{"compound": "TiCr3C2N2", "space_group": "C2/m", "method": "PBEsol+DMFT", "largest long-lived d-shell local moment in the paramagnetic state [μ_B]": 0.314, "max. d-shell μ_inst [μ_B]": 1.917, "ratio of the quasiparticle effective mass to the band mass": 1.398}
{"compound": "CoCu2", "space_group": "P-3m1", "method": "r2SCAN meta-GGA", "enthalpy of formation [eV per atom]": 0.1}
{"compound": "L12 PtNi3", "space_group": "Pm-3m, no. 221", "system": "-1.5% uniaxial strain along [110]", "method": "r2SCAN meta-GGA", "atomic volume [Å³ per atom]": 12}
{"compound": "Pb3CdS4", "space_group": "Pmn21, no. 31", "method": "PET-MAD-S 1.6 (machine-learned potential)", "lowest zone-center optical phonon frequency (negative if imaginary) [cm^-1]": 32.99}
{"compound": "Cs2ThBr6", "space_group": "Fm-3m, no. 225", "system": "on the lattice of Cs2ThI6", "method": "r2SCAN meta-GGA", "remark": "doubtful", "harmonic average of the effective mass of holes over crystal directions [m₀]": 2.602}
{"compound": "MgCu2GeTe4", "space_group": "Amm2, no. 38", "method": "SevenNet-l3i5 (machine-learned potential)", "GH [GPa]": 12.83, "aggregate Young's modulus Y (VRH) [GPa]": 34.94, "VRH Poisson's ratio": 0.362, "longitudinal acoustic velocity (polycrystalline average) [km s⁻¹]": 3.399, "transverse acoustic velocity vT in polycrystalline form [km s⁻¹]": 1.580, "ΘD (elastic) [K]": 171.1}
{"compound": "Cu5SnSi", "space_group": "P4/mmm", "system": "-2% uniaxial strain along [110]", "method": "DFT (PBEsol)", "N(E) within ~0.2 eV of EF [states/eV per atom]": 0.284, "energy relative to the unstrained structure [meV atom⁻¹]": 1.691, "uniaxial normal stress (compression negative) [GPa]": -1.931}
{"compound": "Zr2Mn3In", "space_group": "R-3m", "system": "at 5 GPa", "method": "optB88-vdW", "N(E) within ~0.2 eV of EF [states/eV per atom]": 1.099}
{"compound": "Mg6Te5Se", "space_group": "C2/m, no. 12", "system": "+1.2% shear strain between [001] and [010]", "method": "DFT (PBEsol)", "energy relative to the unstrained structure [meV atom⁻¹]": 0.379, "shear stress τ [GPa]": 0.408}
{"compound": "NbCo6Cu5", "space_group": "Cmmm, no. 65", "system": "on the lattice of NbCo6Al5", "method": "r2SCAN meta-GGA", "magnetic moment per atom [Bohr magnetons per atom]": 0.8}
{"compound": "IrAu5", "space_group": "Cmmm, no. 65", "method": "DFT (PBEsol)", "D_calc [g/cm³]": 19.79, "avg. NN distance rNN [Å]": 2.805, "a-axis length [Å]": 4.134, "cell length b [Å]": 12.02, "length of lattice vector c [Å]": 3.974, "mean distance between the gold site and the 12 closest atoms [Å]": 2.859}
{"compound": "alpha-stannous selenide", "system": "+1.5% uniaxial strain along [001]", "method": "r²SCAN+rVV10", "average electron effective mass [m₀]": 0.24}
{"compound": "TiMo2Ru3", "space_group": "P-6m2, no. 187", "method": "SevenNet-0 (machine-learned potential)", "remark": "without LO-TO splitting", "top zone-centre optical mode [cm^-1]": 242}
{"compound": "CsCl-type TiCo", "method": "PET-OMat-S (machine-learned potential)", "GH [GPa]": 62.05, "aggregate Young's modulus Y (VRH) [GPa]": 163.1, "elastic stiffness coefficient c11 [GPa]": 221.3, "elastic stiffness coefficient c12 [GPa]": 108.4, "elastic stiffness coefficient c44 [GPa]": 66.10, "VRH Poisson's ratio": 0.314, "expt.": "shear modulus = 54 GPa, Young's modulus = 143 GPa, C11 = 203 GPa (rectangular parallelepiped resonance), C12 = 129 GPa (rectangular parallelepiped resonance), C44 = 68 GPa (rectangular parallelepiped resonance)"}
{"compound": "AgAu2CuIn2", "space_group": "P3m1", "method": "PET-OMat-S (machine-learned potential)", "atomic volume [Å³ per atom]": 19}
{"compound": "silver tetrachloroaurate (AgAuCl4)", "space_group": "C2/m, no. 12", "system": "on the lattice of AgAuBr4", "method": "HSE06+D3(BJ)", "theoretical Eg^dir [eV]": 2.305, "median optical transition energy [eV]": 8.080}